Calculated properties

## tetragonal lithium lead antimonide (LiPbSb) (P4/nmm)
PET-OMAD-S+D3(BJ) (machine-learned potential) results
elastic stiffness c44: 10.06 GPa
Poisson's ratio ν_H in the Hill approximation: 0.333
aggregate compressional wave velocity V_P: 2.892 km/s
v_t (polycrystal): 1.448 km/s
Θ_D (elastic): 168.7 K

## orthorhombic intermetallic Pt2Ni2CuRu3 (Fmmm), ε_biax = +2% in the (001) plane
DFT-PBEsol results
calculated energy gap: 0.00 eV

## rhombohedral C1 Ge3 (R-3m), ε_biax = +2.4% in the (0001) plane
DFT-HSE06 results
near-Fermi-level density of states (DOS, window half-width ≈ 0.2 eV): 0.060 states/eV per atom
ΔE vs. the undeformed cell: 13.33 meV atom⁻¹
average in-plane normal stress (+ tensile, − compressive): 4.942 GPa

## cubic intermetallic MnRhPtSn (F-43m)
PET-OMat-S (machine-learned potential) results
remark: without LO-TO splitting
highest Γ-point phonon frequency: 179 cm⁻¹

## cubic intermetallic MgAg5 (F-43m)
DFT-HSE06 results
cell volume per atom: 19.4 Å³ per atom

## CsLiMnTe2 (I-4m2), -1.6% biaxial strain in the (001) plane
MS-B86bl results
remark: not the ground state
largest single-site spin moment (m_max): 4.395 μB
ΔE vs. the undeformed cell: 2.681 meV atom⁻¹
average in-plane normal stress (+ tensile, − compressive): -0.659 GPa

## tetragonal intermetallic TaNi2Cu (P4/mmm)
MACE-MPA-0 (machine-learned potential) results
remark: without LO-TO splitting
highest Γ-point phonon frequency: 213 cm⁻¹

## SrSn2As2 (C2/m)
DFT-r2SCAN results
highest zone-center phonon frequency of the computed cell: 194.0 cm⁻¹

## monoclinic silver aluminum gallium oxide (Ag3AlGa2O6) (C2/m)
DFT-r2SCAN results
ΔE_f: -1.71 eV/atom

## orthorhombic As4 Sb1 Sc5 (Immm)
r²SCAN+rVV10 results
near-Fermi-level density of states (DOS, window half-width ≈ 0.2 eV): 0.126 states/eV per atom

## Cu3N (Pm-3m), +1.5% uniaxial strain along [111]
DFT-PBEsol results
remark: without LO-TO splitting
highest Γ-point phonon frequency: 682 cm⁻¹
measured: Cu3N (cubic anti-ReO3, Pm-3m): highest zone-centre phonon = 629.1 cm⁻¹ (film, FTIR reflectivity and transmissivity)

## hexagonal yttrium vanadium nitride (YVN2) (P63/mmc), keeping the YNbN2 lattice
AM05 results
calculated energy gap: 0.00 eV